Calculated properties

In the lab, unstrained InAs (F-43m) shows a volume of 27.79 Å³/atom (diffraction).
Q: What does PET-OMat-S (machine-learned potential) give for zinc-blende InAs (-0.75% strain applied along the [111] axis)?
A: The atomic volume is 29.5 Å³/atom.

Task: estimate the DFT (PBE) result for monoclinic Ta$_{2}$NbGe$_{2}$Si$_{4}$ in C2.
Answer: atomic volume 15.3 Å³/atom

Task: estimate the PW91 result for rhombohedral AlYN$_{2}$ in R$\bar{3}$m.
Answer: atomic volume 11.7 Å³/atom

Q: What does DFT (r2SCAN) give for monoclinic Ge$_{3}$Si$_{3}$N$_{8}$ in Pm (-1.6% equibiaxial strain in (001))?
A: The atomic volume is 11.1 Å³/atom.